First-principles data

| compound | space group | system | observed | functional | result |
|---|---|---|---|---|---|
| HgMg5Se4Te2 | P3m1, no. 156 | - | - | DFT (LDA) | theoretical E_g 0.50 eV |
| NiCoAl2 | P4/mmm, no. 123 | - | - | SevenNet-l3i5 (machine-learned potential) | volume 11.9 A^3/atom |
| Ag2CdSnSSe3 | Cm, no. 8 | - | - | DFT (r2SCAN) | volume 27.1 A^3/atom |
| Sc3Li4 | I4/mmm, no. 139 | - | - | DFT (r2SCAN) | bulk modulus B_0 29 GPa |
| Co5PdAl6 | Cmmm, no. 65 | +0.5% uniaxial strain along [010] | - | DFT-PBEsol | D(E) averaged from about 0.4 eV below to about 0.4 eV above E_F 0.521 states/eV per atom; spin polarisation in the vicinity of the Fermi level 16.95 %; maximum local spin moment 0.304 Bohr magnetons; strain-induced change in total energy 0.111 meV per atom; tension-positive uniaxial stress 0.817 GPa |
| Zr3TiS8 | R-3m, no. 166 | - | - | DFT (LDA) | theoretical E_g 0.45 eV |
| LuNi5 | P6/mmm, no. 191 | +1% uniaxial strain along [0001] | unstrained LuNi5 (P6/mmm): a = 4.834, c = 3.969 Å (diffraction) | DFT-PBEsol | lattice constant a 4.748 Å; unit cell dimension c 3.935 Å; volumetric mass density 10.12 g/cm³; mean nearest-neighbour (NN) spacing 2.443 Å; smallest first-neighbour distance of lutetium 2.741 Å; longest Lu bond length in the first coordination shell 3.083 Å |
| RuPt4Ni3 | I4/mmm | - | - | r2SCAN+rVV10 | D(E) averaged from about 0.2 eV below to about 0.2 eV above E_F 1.195 states/eV per atom; spin polarisation in the vicinity of the Fermi level -51.43 %; maximum local spin moment 1.020 Bohr magnetons |